rev-vdW-DF2 predicts that a neutral vacant Se site in La2PtSe [P63/mmc, No. 194] (32-atom cell, chemical potentials of the pure elements) (remark: doubtful: it includes the strain energy of another functional's geometry) has a ΔE_f of 4.34 eV. DFT-LDA predicts that In substituting for Zn in ZnO2 [Pa-3] (1 in 16) (remark: doubtful: it includes the strain energy of another functional's geometry) has a ΔE_sub of 0.25 eV. SevenNet-0 (machine-learned potential) predicts that the (110) surface of RuH [Fm-3m] (11.2 Å film) has an E_surf of -0.02 J/m². DFT (PBEsol) predicts that the (11-20) surface of SrPtAs [P-6m2] (4.3 Å film) (remark: doubtful) has a D(E) averaged from about 0.2 eV below to about 0.2 eV above E_F of 0.788 states/eV per atom. mBEEF gives a neutral Pt vacancy (site 4 of 4) in Pt9AuCu2 [P4/mmm] (48-atom cell) a D(E) averaged from about 0.4 eV below to about 0.4 eV above E_F of 0.875 states/eV per atom. MVS gives a C-for-O substitution (site 3 of 3) in calcium metavanadate (CaV2O6) [C2/m, No. 12] (substituted fraction x = 1/18) a net spin magnetic moment per cell of 1.975 μ_B. rev-vdW-DF2 gives a Nb-for-Ti substitution (site 2 of 2) in Ti4GaC2Se [P-6m2, No. 187] (substituted fraction x = 1/16) a D(E) averaged from about 0.4 eV below to about 0.4 eV above E_F of 0.345 states/eV per atom. HSE12s predicts that a sheet of VSCl [C2/m] (1 layer) has a net magnetic moment μ of 0.67 μ_B/atom. DFT-LDA gives the (001) surface of CdGa2SnO6 [C2/c, No. 15] (5.5 Å slab) (remark: doubtful: it includes the strain energy of another functional's geometry) an E_surf of 0.87 J/m². r2SCAN meta-GGA predicts that NaAg3ZrSe4 [P-43m, No. 215] has a ν (Hill average) of 0.357, a longitudinal sound velocity v_l (polycrystalline) of 3.020 km/s, a S-wave velocity of the polycrystalline material of 1.422 km/s and an elastic-constant Debye temperature T_D of 157.0 K. HISS+SOC gives the (101) surface of PtTe [P42/mmc, No. 131] (3.4 Å slab) (remark: doubtful) a calculated bandgap energy of 0.26 eV. In the lab, bulk PtTe (R-3m) shows a band gap of 0 eV (a metal, no gap). MN12-SX predicts that ordered Zn0.2Cd0.8Se [I-4, No. 82] has a calculated bandgap energy of 1.53 eV. r²SCAN+D3(BJ) predicts that the (001) surface of SrLa2SnO6 [P21/c, No. 14] (12.0 Å slab) has an electron affinity χ of 2.73 eV. MACE-MPA-0 (machine-learned potential) gives Sn6GaBi [P4/mmm] an E_f of 0.05 eV atom⁻¹. HSE06 hybrid DFT predicts that Y6ZnGeN8 [P-42m, No. 111] has a calculated largest gap near E_F of 1.531 eV and a calculated occupied-unoccupied gap of 1.531 eV. r2SCAN meta-GGA predicts that CoSe2 [C2/m] has an E_f of -0.32 eV atom⁻¹. Measurements on CoSe2 (Pa-3) find a formation enthalpy of -105.5 kJ/mol (298.15 K, selected mean of calorimetric and electrochemical cell values). HISS gives the (110) surface of HfPd4Zn5 [P4/mmm, No. 123] (6.5 Å slab) a calculated bandgap energy of 0.00 eV. DFT (PBEsol) predicts that Mg2ZrSnO6 [R3, No. 146] has a calculated largest gap near E_F of 3.945 eV and a calculated occupied-unoccupied gap of 3.945 eV. HISS gives the (11-20) surface of Co3Ni2Ag [P-6m2, No. 187] (3.8 Å slab) a calculated bandgap energy of 0.00 eV. DFT (PBEsol) gives Zn2Se3O [Pn-3m, No. 224] (remark: doubtful: the cell and its end members may not have kept one structure) a mixing enthalpy with respect to Fm-3m ZnO2 and Fm-3m ZnSe2 of 103.8 meV/atom. MS-PBEl gives a Ge-for-Si substitution (5-fold site) in La2Pt4SnSi3 [C222, No. 21] (substituted fraction x = 1/9) (remark: doubtful: it includes the strain energy of another functional's geometry) a ΔE_sub of 0.11 eV. PBEsol+DMFT predicts that Ni2PtAg5 [Cmmm, No. 65] has a maximum dynamically screened moment of a d shell in the paramagnetic state of 0.691 μ_B, a largest equal-time local magnetic moment of any d shell of 1.025 μ_B and a mass enhancement m*/m of 3.181. PET-OMat-S (machine-learned potential) predicts that AuCuIn [I4mm, No. 107] has a G_VRH of 15.70 GPa, a polycrystalline Young's modulus (Hill) of 44.39 GPa, an elastic constant C11 of 89.03 GPa, an elastic constant C12 of 77.18 GPa, an elastic constant C13 of 82.18 GPa and an elastic constant C33 of 126.8 GPa. r²SCANh gives a Cu-for-Zn substitution (site 2 of 3) in Mg2Zn5O7 [Immm, No. 71] (10% Cu-doped) a calculated largest gap near E_F of 2.484 eV, a calculated occupied-unoccupied gap of 2.484 eV, a net spin magnetic moment per cell of 1 μ_B and a largest atomic spin magnetic moment of 0.693 μ_B. DFT-LDA predicts that Ca2MnIr4P3 [P-4m2] (remark: not the ground state; doubtful: it includes the strain energy of another functional's geometry) has an E_f of -0.71 eV atom⁻¹. DFT (PBEsol) predicts that the (100) surface of Ti3Sb [I4/mcm, No. 140] (10.4 Å slab) has a WF of 4.18 eV. DFT (PBEsol) predicts that a Pb-for-Sn substitution (site 1 of 3) in Ca2IrPd3Sn4 [P-4m2, No. 115] (substituted fraction x = 1/16) has a ΔE_sub of 0.72 eV. WC gives V12Cr2FeRu [I4/mmm] a cell volume per atom of 12.4 Å3/atom. DFT-LDA predicts that a neutral Ni-on-Rh antisite in TiRh2Ni [P4/mmm, No. 123] (32-atom simulation cell) has a D(E) averaged from about 0.4 eV below to about 0.4 eV above E_F of 0.924 states/eV per atom. DFT (PBEsol) predicts that a Te-for-Sb substitution (site 2 of 2) in Ga2Al2As3Sb [Cm, No. 8] (substituted fraction x = 1/6) has a ΔE_sub of 0.25 eV. r²SCAN+rVV10 gives HfFeGe [P4/nmm, No. 129] a D(E) averaged from about 0.2 eV below to about 0.2 eV above E_F of 0.508 states/eV per atom. HSE06 hybrid DFT gives a neutral Al interstitial in Sr2Zn3Al4Si [P-4m2, No. 115] (30-atom cell, chemical potentials of the pure elements) (remark: doubtful: it includes the strain energy of another functional's geometry) a ΔE_f of 3.40 eV.